* AlB2-type MnB₂: r2SCANh spin moment at the Mn site 3.36 μB; vs observed: ordered moment 2.6 μB (powder, for Mn, neutron diffraction)
* Mn5Si3O12 in Ia-3d: GGA-PBE spin moment at the Mn site 4.30 μB
* rock-salt MnO in Fm-3m: HSEsol spin moment at the Mn site 4.21 μB; vs observed: ordered moment 4.8 μB (for Mn)
* orthorhombic MnBaF₄ in Cmc2₁: PBE+U spin moment at the Mn site 4.21 μB; vs observed: ordered moment 4.8 μB (for Mn, neutron diffraction)
* tetragonal Ta₂Mn₃O₈ in I4₁/a: optB86b-vdW spin moment at the Mn site 4.07 μB
* half-Heusler NiMnSb in F-43m: vdW-DF2 spin moment at the Mn site 3.70 μB, spin moment at the Ni site 0.25 μB; vs observed: ordered moment 3.85 μB (half-Heusler, for Mn, spin moment only, XMCD sum rules), ordered moment 0.19 μB (for Ni, at 15 K, by polarised neutron scattering)
* tetragonal Sn₂Mn in I4/mcm: GGA-PBEsol spin moment at the Mn site 2.27 μB; vs observed: ordered moment 2.36 μB (CuAl2 (C16) type, for Mn, 77 K, neutron diffraction)
* half-Heusler SnPtMn in F-43m: PBE+D3 spin moment at the Mn site 3.66 μB; vs observed: ordered moment 3.52 μB (cubic half-Heusler, for Mn, 2 K, powder neutron diffraction)